Co<sub>2</sub>PtNiSi<sub>2</sub> (space group #115) was studied in HSE06, where its theoretical band gap equals 0.0 eV.
MgPb3Sn2S6 (space group P3m1) was studied in HSE06, where its theoretical band gap equals 0.3 eV.
When unstrained MnCo2Si (full-Heusler, Fm-3m) is measured, the band gap is 0 eV (metallic, no gap). Heusler MnCo<sub>2</sub>Si (+3% biaxial strain in the (110) plane) was studied in PBEsol+DMFT, where its theoretical band gap equals 0.0 eV.
YAl3O6 (space group R3) was studied in BLYP, where its theoretical band gap equals 5.0 eV.
Cr<sub>5</sub>S<sub>4</sub> (space group #87) (on the lattice of V5S4) was studied in PBEsol, where its theoretical band gap equals 0.0 eV.
LuRu3B (space group Pm-3m) (on the lattice of HfRu3B) was studied in HSE06, where its theoretical band gap equals 0.0 eV.
Within HSE06, Mg<sub>2</sub>Mn<sub>2</sub>SeTe<sub>3</sub> (space group #115) (on the lattice of Mg2Zn2SeTe3) is found to have a theoretical band gap of 1.9 eV.
RaHfO<sub>3</sub> (space group #221) was studied in DD-r²SCANH, where its theoretical band gap equals 6.1 eV.
MgZn2CdS2Se2 (space group Pm) was studied in r²SCAN50+SOC, where its theoretical band gap equals 5.1 eV.
Within r2SCAN, Ba2AuO2I (space group R-3m) is found to have a theoretical band gap of 2.5 eV.
Within HSE06, Pt<sub>3</sub>TeSOSe<sub>3</sub> (space group #8) is found to have a theoretical band gap of 0.5 eV.
Within HSE06, Rh<sub>3</sub>Cu<sub>6</sub>InSn<sub>2</sub> (space group #12) (+1.5% shear strain between [010] and [100]) is found to have a theoretical band gap of 0.0 eV.
Within optB86b-vdW, half-Heusler NbIrSn (+1.6% biaxial strain in the (001) plane, other dimensions held) is found to have a theoretical band gap of 0.6 eV.
CaBiAsO6 (space group P312) (+1% biaxial strain in the (11-20) plane) was studied in LDA, where its theoretical band gap equals 1.6 eV.
Within DD-r²SCANH, KCaBr3 (space group Cmcm) (-0.75% biaxial strain in the (001) plane) is found to have a theoretical band gap of 7.4 eV.
Within HSE06, Zr<sub>3</sub>S<sub>4</sub>Te<sub>2</sub> (space group #164) (-1% biaxial strain in the (0001) plane) is found to have a theoretical band gap of 0.0 eV.
Within HISS, VMo<sub>2</sub> (space group #139) is found to have a theoretical band gap of 0.0 eV.
Fr<sub>2</sub>Li<sub>3</sub>Br<sub>5</sub> (space group #12) was studied in DD-RSH-CAM, where its theoretical band gap equals 7.3 eV.
Within rev-vdW-DF2, TaNTe (space group #166) is found to have a theoretical band gap of 0.0 eV.
MgHgBe<sub>2</sub>Te<sub>4</sub> (space group #156) was studied in HSE06, where its theoretical band gap equals 1.6 eV.
Within LDA, Cu2ZnSiSe2Te2 (space group Fmm2) (+2% uniaxial strain along [001]) is found to have a theoretical band gap of 0.0 eV.
ordered Na<sub>0.5</sub>Li<sub>1.5</sub>S (space group #115) was studied in HSE06, where its theoretical band gap equals 4.5 eV.
Experimentally, Ga0.4Al0.6N (alloy, wurtzite, P63mc) has a band gap of 4.72 eV (film, 295 K, optical transmission). ordered Ga<sub>0.4</sub>Al<sub>0.6</sub>N (space group #160) (-3.6% biaxial strain in the (0001) plane) was studied in GW (G0W0 from r²SCAN), where its theoretical band gap equals 4.1 eV.
Measurements on Bi2O3 (α) find a band gap of 2.85 eV (indirect). Bi<sub>2</sub>O<sub>3</sub> (space group #167) was studied in PBEsol+D3, where its theoretical band gap equals 1.8 eV.